{"formula": "orthorhombic Mo₂C", "case": "+3% uniaxial strain along [100]", "xc": "DFT-PBE", "volume [Å³/atom]": 13}
{"formula": "WTiO₅", "sg": "Pmc2₁, orthorhombic", "xc": "PET-OMAD-S (machine-learned potential)", "volume [Å³/atom]": 16}
{"formula": "CuO₂", "sg": "Cmcm, orthorhombic", "case": "at 5 GPa", "xc": "PBE+D3(BJ)", "volume [Å³/atom]": 9, "measured": "CuO2 (Fmmm) at ambient pressure: volume = 18.93 Å³/atom (diffraction)"}
{"formula": "InAlO3", "sg": "R32", "case": "+1% biaxial strain in the (0001) plane", "xc": "revPBE+D3(BJ)", "volume [Å³/atom]": 11}
{"formula": "ReMoW₂Se₈", "sg": "Pm, monoclinic", "xc": "r2SCAN+rVV10", "volume [Å³/atom]": 21}
{"formula": "CdZn7S6Te2", "sg": "P3m1", "case": "+1% biaxial strain in the (11-20) plane", "xc": "PET-OMAD-S (machine-learned potential)", "volume [Å³/atom]": 22}
{"formula": "K2AgGaH6", "sg": "Fm-3m", "case": "at 6 GPa", "xc": "DFT-PBEsol", "volume [Å³/atom]": 11}
{"formula": "HgMgSe₂", "sg": "R3m, rhombohedral", "case": "-0.8% biaxial strain in the (0001) plane", "xc": "vdW-DF-C09", "volume [Å³/atom]": 28}
{"formula": "Al₃GaN₄", "sg": "P3m1, trigonal", "xc": "MACE-MPA-0 (machine-learned potential)", "volume [Å³/atom]": 11}
{"formula": "MnW", "sg": "Pm3̄m, cubic", "xc": "DFT-PBEsol", "remark": "not the ground state", "volume [Å³/atom]": 13}
{"formula": "Cu₂AgPt", "sg": "P2, monoclinic", "xc": "EAM (force field)", "volume [Å³/atom]": 14}
{"formula": "KGeVO₄", "sg": "Pna2₁, orthorhombic", "xc": "PBE+U", "volume [Å³/atom]": 17}
{"formula": "rock-salt SnP", "sg": "Fm-3m", "xc": "PW91", "volume [Å³/atom]": 22}
{"formula": "SnGeO4", "sg": "P2/c", "case": "-2% biaxial strain in the (001) plane", "xc": "WC", "volume [Å³/atom]": 11}
{"formula": "InTe", "sg": "Fm3̄m, cubic", "case": "at 2 GPa", "xc": "PET-OMat-S (machine-learned potential)", "volume [Å³/atom]": 30, "measured": "InTe (Fm-3m) at ambient pressure: volume = 29.22 Å³/atom (diffraction)"}
{"formula": "Cr3Si", "sg": "Pm-3n", "case": "at 4 GPa", "xc": "SCAN", "volume [Å³/atom]": 11, "measured": "Cr3Si (Pm-3n) at ambient pressure: volume = 11.81 Å³/atom (diffraction)"}
{"formula": "InPdLaO₄", "sg": "I4mm, tetragonal", "case": "at 16 GPa", "xc": "MACE-MPA-0 (machine-learned potential)", "volume [Å³/atom]": 12}
{"formula": "RuPdZnPb", "sg": "P4mm", "case": "-0.8% biaxial strain in the (001) plane", "xc": "r2SCAN+rVV10", "volume [Å³/atom]": 16}
{"formula": "TaYO₄", "sg": "I4̄m2, tetragonal", "case": "+0.8% biaxial strain in the (001) plane", "xc": "DFT-PBEsol", "volume [Å³/atom]": 15, "measured": "unstrained TaYO4 (P2/c): volume = 12.22 Å³/atom (diffraction)"}
{"formula": "CuNiCo₂", "sg": "R3m, rhombohedral", "case": "+0.8% biaxial strain in the (10-10) plane", "xc": "DFT-PBEsol", "volume [Å³/atom]": 11}
{"formula": "In₂Na₄SbAs", "sg": "P4/mmm, tetragonal", "xc": "revPBE", "volume [Å³/atom]": 27}
{"formula": "Ni₂RuGe₆", "sg": "P3̄m1, trigonal", "xc": "DFT-PBEsol", "volume [Å³/atom]": 16}
{"formula": "quartz (SiO₂)", "sg": "P3₂21, trigonal", "case": "-0.5% biaxial strain in the (0001) plane", "xc": "Tersoff (force field)", "volume [Å³/atom]": 14, "measured": "unstrained SiO2 (P3121): volume = 12.62 Å³/atom (diffraction)"}
{"formula": "MnS", "sg": "P4/nmm, tetragonal", "case": "at 2 GPa", "xc": "DFT-PBE", "volume [Å³/atom]": 17, "measured": "MnS (F-43m) at ambient pressure: volume = 21.95 Å³/atom (diffraction)"}